formula  space group  system  method  remark  result  experiment
β-diniobium nitride  -  (10$\bar{1}$0) surface, d$_{slab}$ = 9.1 Å  r²SCAN  -  N(E) within ~0.2 eV of E$_{F}$ 0.641 states/eV per atom  -
θ-aluminum oxide  -  -  SevenNet-l3i5+D3(BJ) (machine-learned potential)  -  E$_{f}$ -3.08 eV atom⁻¹  Al2O3 (phase not stated): formation enthalpy -1676 kJ/mol, or -3.474 eV/atom (298.15 K)
W$_{3}$MoGe$_{2}$Si$_{6}$  Imm2  -  PET-OMat-S (machine-learned potential)  -  incompressibility 200 GPa  -
SnGe$_{2}$O$_{6}$  C2  substitutional bismuth impurity at the tin site, sublattice concentration 1/4  PBEsol  -  energy of substitution 2.27 eV  -
3R-TaS2  R3m  sheet, 2 layers  r2SCAN+D3(BJ)  -  vacuum work function 6.08 eV  TaS2 (P63/mmc): work function 5.6 eV
ordered Ga$_{0.5}$Al$_{1.5}$O$_{3}$  Cm  neutral oxygen monovacancy (site 5 of 6), pure-element reservoirs, 30-atom supercell  PBE  -  formation energy E$_{f}$ 5.14 eV  -
PtPdGe2  P21/m  (010) surface, 5.5 Å film  PBEsol  -  vacuum work function 4.64 eV  -
MoCrSi$_{2}$  P2$_{1}$  (001) surface, d$_{slab}$ = 14.1 Å  LDA  -  vacuum work function 4.41 eV  -
Ba2ZrNbO6  P4/mmm  -  SevenNet-0 (machine-learned potential)  -  mean atomic volume 14.9 Å^3/atom  -
Cd$_{3}$SSe$_{2}$  Immm  (001) surface, d$_{slab}$ = 17.7 Å  LDA  doubtful: it includes the strain energy of another functional's geometry  E$_{surf}$ 0.64 J m⁻²  -
B2 MgAg  Pm-3m  -  PW91  -  theoretical bandgap energy 0.00 eV  band gap 0 eV (metallic, no gap)
Hg$_{2}$Zn$_{3}$S$_{4}$Se  Cm  neutral selenium on the sulfur site (next to 1 Hg and 3 Zn), 30-site supercell  PBEsol+U  -  theoretical maximum gap around the Fermi energy 0.323 eV; theoretical highest occupied to lowest unoccupied eigenvalue gap 0.323 eV  -
MgZn4S5  R3m  I substituting for S (site 1 of 5), 5% I  r²SCAN  -  theoretical maximum gap around the Fermi energy 2.109 eV; theoretical highest occupied to lowest unoccupied eigenvalue gap 0.000 eV  -
AuCuSb  Pmm2  (010) surface, d$_{slab}$ = 10.5 Å  PET-OMat-S (machine-learned potential)  -  E$_{surf}$ 0.61 J m⁻²  -
SiO2  C2  Ag substituting for Si (site 2 of 3), 1 in 8  PBE0@PBE  -  theoretical maximum gap around the Fermi energy 3.652 eV; theoretical highest occupied to lowest unoccupied eigenvalue gap 1.528 eV; net magnetic moment of the simulation cell (spin only) 1 Bohr magnetons; highest spin magnetic moment among all atomic sites 0.160 Bohr magnetons  undoped SiO2 (amorphous, fused silica): band gap 9.0 eV (298 K)
In$_{2}$HfSiO$_{7}$  Cm  -  PBEsol  doubtful: it includes the strain energy of another functional's geometry  E$_{f}$ -2.38 eV atom⁻¹  -
Bi$_{3}$SbTe$_{6}$  -  substitutional bromine impurity at the tellurium site (site 4 of 6) in a sheet, sublattice concentration 1/12  PBE  -  vacuum work function 4.24 eV  -
MoSeTe  P63mc  sheet, 2 layers  LDA  -  theoretical E$_{g}$ (direct) 0.831 eV  -
Ga$_{3}$PAsSb  Imm2  neutral antimony monovacancy, pure-element reservoirs, 30-atom supercell  PET-OMat-S+D3(BJ) (machine-learned potential)  -  formation energy E$_{f}$ 1.51 eV  -
ZnS  R3m  -  PBEsol+D3(BJ)  -  theoretical bandgap energy 2.17 eV  ZnS (zinc blende, F-43m): band gap 3.7 eV
In$_{4}$Ga$_{4}$AsP$_{7}$  Pm  -  revTPSS  doubtful: it includes the strain energy of another functional's geometry  mixing energy relative to InGaAs$_{2}$ and InGaP$_{2}$ in the Amm2 structure 0.928 meV atom⁻¹  -
Pb2SSe  R-3m  (11-20) surface, 4.2 Å film  LDA  -  CBM depth below vacuum 3.48 eV  -
Ir$_{3}$Te$_{2}$Se$_{4}$  Cm  -  PBEsol  -  theoretical bandgap energy 0.00 eV  -
CoPtNi  P3m1  -  SevenNet-l3i5 (machine-learned potential)  -  lowest zone-centre optic mode frequency (negative when imaginary) 78.94 cm^-1  -
LaRhGe$_{3}$  I4mm  -  LDA  -  N(E) within ~0.2 eV of E$_{F}$ 0.321 states/eV per atom  -
CsLaNF  R3m  -  PET-MAD-S 1.6+D3(BJ) (machine-learned potential)  -  mean atomic volume 22.2 Å^3/atom  -
CsBaI3  Pnma  -  PBEsol  doubtful: a label or description may not fit the structure that was computed  harmonic average of the effective mass of holes over crystal directions 1.013 mₑ  -
TaW  C2/m  (100) surface, d$_{slab}$ = 6.4 Å  PBEsol  -  average nearest-neighbor distance 2.659 angstrom; slab thickness between the outermost nuclei 4.775 angstrom; shortest interatomic distance 2.578 angstrom  -
Mg$_{6}$CrZnO$_{8}$  P4/mmm  substitutional nitrogen impurity at the oxygen site (next to 4 Mg and 2 Zn), sublattice concentration 1/16  PBEsol  -  energy of substitution 2.45 eV  -
NbZn3  -  (111) film, about 9 Å thick, with Cd for the outermost Zn  AM05  -  vacuum work function 4.30 eV  -
Hf$_{2}$Sn$_{2}$TeS$_{3}$Se$_{4}$  -  nanosheet  PBE  -  CBM depth below vacuum 5.73 eV  -
CdSnI$_{4}$  C2/m  -  rev-vdW-DF2  -  mean atomic volume 38.4 Å^3/atom  -